DFT results

ZrTi2N3 (Immm, orthorhombic), -1% strain applied along the [010] axis | PET-MAD-S 1.6 (machine-learned potential) | total energy per atom referenced to zero strain 1.777 meV atom⁻¹ | σ_uniaxial (tensile > 0) -5.287 GPa
hexagonal HfB2 | DFT-PBE | crystallographic density Dx 11.14 g/cc | average nearest-neighbour interatomic distance 2.049 Å | lattice parameter a 3.143 Å | length of lattice vector c 3.487 Å | average distance from the Hf site to its 12 nearest neighbors 2.517 Å; vs lab value: density 11.2 g/cm³ (AlB2 type, X-ray density), a = 3.142, c = 3.474 Å (C32, Hf-rich)
CdMnSe2 (Cm, monoclinic) | PET-OMat-S (machine-learned potential) | K0 46 GPa
NaTl (P4/mmm, tetragonal), Pm-3m site ordering | DFT-PBE | computed band gap 0.0 eV
NbSe2, atomically thin sheet, uniaxially strained in-plane by -2.4%, normal to a shortest lattice vector | revPBE | work function 5.4 eV
3C-SiC | PW91 | computed direct gap Eg,dir 4.595 eV; vs lab value: smallest direct gap 6.0 eV (cubic, 300 K)
ZrSnTe4 (P-3m1, trigonal) | DFT (LDA) (remark: doubtful: it includes the strain energy of another functional's geometry) | enthalpy of formation -0.5 eV atom⁻¹
LiAg2PS4 (I-42m) | DFT-PBEsol | average volume per atom 21 A^3/atom
HgGa2S4 (P-42m, tetragonal) | GW (G0W0 from PBE) | computed band gap 2.0 eV; vs lab value: HgGa2S4 (I-4): band gap 2.79 eV
HfWO5 (Pm, monoclinic), -1.5% equibiaxial strain in (100) | DFT-PBEsol | average volume per atom 13 A^3/atom
ZrCo2 (Fd-3m, cubic) | DFT-PBE | density of states within about 0.2 eV of the Fermi energy 1.310 states/eV per atom
V2NiGaN (P4/mmm, tetragonal) | PET-OMat-S (machine-learned potential) (remark: without LO-TO splitting) | top zone-centre optical mode 671 cm⁻¹
ordered Ta0.5Nb0.5P (Imm2, orthorhombic), Imm2-type order, 17% pairs of dissimilar atoms | PET-OMat-S+D3(BJ) (machine-learned potential) | average volume per atom 16 A^3/atom
TeMoS6 (P4/mmm) | PET-MAD-S 1.6 (machine-learned potential) | average volume per atom 29 A^3/atom
Ni3Sn4 (C2/m, monoclinic), +0.8% equibiaxial strain in (010) | DFT-PBEsol | density of states within about 0.2 eV of the Fermi energy 0.401 states/eV per atom | total energy per atom referenced to zero strain 1.189 meV atom⁻¹ | mean in-plane normal stress in the tension-positive convention 1.380 GPa
InRuF4 (P-43m, cubic) | DFT-r2SCAN | density of states within about 0.2 eV of the Fermi energy 0.971 states/eV per atom | near-EF spin polarization -85.71 % | largest local magnetic moment (spin contribution) 3.288 μ_B
L10 MnPd (P4/mmm), +3% shear strain between [100] and [001] | DFT-PBEsol | computed band gap 0.0 eV
SnSiO4 (P21/c), +2.4% biaxial strain in the (001) plane | GW (G0W0 from PBE) | computed band gap 3.8 eV
InGaAl2N4 (Cm) | HSE06@PBE | computed band gap 2.9 eV
YScAlInN4 (Cm, monoclinic) | GLLB-SC | conduction-band effective mass 0.27 m_e
MgZn2O3 (P3m1, trigonal), -3% equibiaxial strain in (0001) | DFT-PBEsol | average volume per atom 11 A^3/atom
VSn2S6, sheet, +2% biaxial strain in its plane | DFT-PBEsol (remark: doubtful) | magnetization M 0.1 μ_B/atom
TiMoN2 (P3m1, trigonal) | DFT-PBE | enthalpy of formation -0.8 eV atom⁻¹
ordered PbS0.75Se0.25 (Cmmm, orthorhombic), -1.5% equibiaxial strain in (001) | DFT-PBE | lattice parameter a 8.445 Å | cell length b 11.94 Å | length of lattice vector c 4.335 Å | crystallographic density Dx 7.625 g/cc | average nearest-neighbour interatomic distance 2.976 Å | minimum first-shell distance around Se 3.026 Å
Pb3CdSe4 (C2/m), +1.5% biaxial strain in the (100) plane | DFT-r2SCAN | average volume per atom 28 A^3/atom
Ga2AlN3 (P3m1, trigonal), +1.5% strain applied along the [11-20] axis | DFT (LDA) | mean strain normal to the load axis -0.387 %
GeO2 (P63/mmc, hexagonal) | AM05 | average volume per atom 21 A^3/atom; vs lab value: GeO2 (P42/mnm): volume 9.22 Å³/atom (diffraction)
MoGe2 (Pnma, orthorhombic) | DFT-PBE | average volume per atom 16 A^3/atom; vs lab value: volume 15.65 Å³/atom (diffraction)
MnCoNi2 (Pmmm, orthorhombic) | DFT (LDA) | density of states within about 0.2 eV of the Fermi energy 1.412 states/eV per atom | mean Fermi speed 1.930 10⁵ m/s | near-EF spin polarization 1.77 % | largest local magnetic moment (spin contribution) 2.667 μ_B
Sn2S3O12 (R-3, rhombohedral), -3% equibiaxial strain in (0001) | DFT-PBE | computed direct gap Eg,dir 3.066 eV
SnGeSi2O8 (Cmm2) | DFT-PBE | computed band gap 1.8 eV
B6N3AsP2 (Cm, monoclinic), +2% equibiaxial strain in (001) | MACE-MPA-0 (machine-learned potential) | average volume per atom 9 A^3/atom